DFT results

* CrF6Li2Na (R-3): SevenNet-l3i5 (machine-learned potential) Hill shear modulus 25.86 GPa, E_VRH 66.61 GPa, elastic constant C11 86.29 GPa, elastic constant C12 33.02 GPa, elastic constant C13 33.08 GPa, elastic constant C33 100.5 GPa
* 2H-WSe2 (P63/mmc), +3.38% shear strain between [1-100] and [11-20]: LDA orientationally averaged effective hole mass (harmonic average) 0.835 m_0, median optical transition energy 4.218 eV, E_strained − E_unstrained 5.949 meV atom⁻¹, shearing stress 2.893 GPa [experiment: WSe2 (1H monolayer, P63/mmc): hole mass = 0.42 m_e (monolayer, doped, scanning SET compressibility)]